Computed values

In experiments on C28H22O2S4 (P21/c) at ambient pressure, the volume is 10.96 Å³/atom (173 K, diffraction). r2SCAN+D3(BJ) predicts that C28H22O2S4 (P21/c) (at 1 GPa) has an average volume per atom of 9.9 Å^3/atom. PBEsol+D3(BJ) gives C6N4 (P21/c) (+1.6% biaxial strain in the (010) plane) (remark: doubtful) a hole eff. mass (directional harmonic avg.) of 2.357 m0.